Computed values

Task: estimate the HSE03+SOC result for rhombohedral Ti₂SSeTe₂ [R3m, no. 160].
Answer: theoretical min. direct gap 0.976 eV

Task: estimate the mBEEF result for monoclinic Ca₃Cu₃Ga₆Sn₂Si [C2, no. 5] (at 6 GPa).
Answer: near-Fermi-level density of states (DOS, window half-width ≈ 0.4 eV) 0.215 states/eV per atom

Task: estimate the SevenNet-0+D3(BJ) (machine-learned potential) result for monoclinic C₁₀Br₈ [P2₁/c, no. 14].
Answer: enthalpy of formation 0.1 eV/atom

Task: estimate the r2SCAN result for monoclinic CaGaP₂O₈ [C2/m, no. 12].
Answer: mean distance between the calcium site and the 10 closest atoms 2.698 Å

In experiments on GeSe (Pnma), the formation enthalpy is -50.3 kJ/mol, or -0.26066 eV/atom (298.15 K).
Task: estimate the HSE06 result for GeSe [Pm-3m].
Answer: enthalpy of formation 0.3 eV/atom

Task: estimate the r²SCAN-L result for rhombohedral HgWF₆ [R3̄, no. 148] (remark: doubtful: it includes the strain energy of another functional's geometry).
Answer: enthalpy of formation -2.3 eV/atom

Task: estimate the r²SCAN+D3(BJ) result for trigonal TiPt₂S₅Se [P3m1, no. 156] (+1% biaxial strain in the (0001) plane).
Answer: E_strain 2.267 meV/atom and average in-plane normal stress (+ tensile, − compressive) 1.956 GPa

Task: estimate the r2SCAN result for trigonal MnIr₃Al₂ [P3̄m1, no. 164].
Answer: total magnetic moment per atom 0.7 μB per atom

Task: estimate the PET-MAD-S 1.6+D3(BJ) (machine-learned potential) result for trigonal Zn₂Hg₄SSe₅ [P3m1, no. 156].
Answer: lowest optical-branch frequency at the BZ center (negative for an imaginary mode) 16.49 1/cm

Q: What does GLLB-SC give for Ge2SeTe [Pmn21] (+1.2% biaxial strain in the (010) plane)?
A: The theoretical min. direct gap is 1.142 eV.

As measured, NpSn3 (Pm-3m) has a volume of 24.77 Å³/atom (diffraction).
Task: estimate the PET-OMat-S (machine-learned potential) result for tetragonal NpSn₃ [P4/mmm, no. 123].
Answer: average volume per atom 25 Å3/atom

Task: estimate the PBEsol result for MoPt5Cu4 [P4/mmm].
Answer: near-Fermi-level density of states (DOS, window half-width ≈ 0.2 eV) 0.781 states/eV per atom, modulus of rigidity (Hill average) 91.14 GPa, isotropic Young's modulus in the Voigt–Reuss–Hill (VRH) scheme 242.3 GPa, C11 392.2 GPa, C12 141.0 GPa and C13 199.9 GPa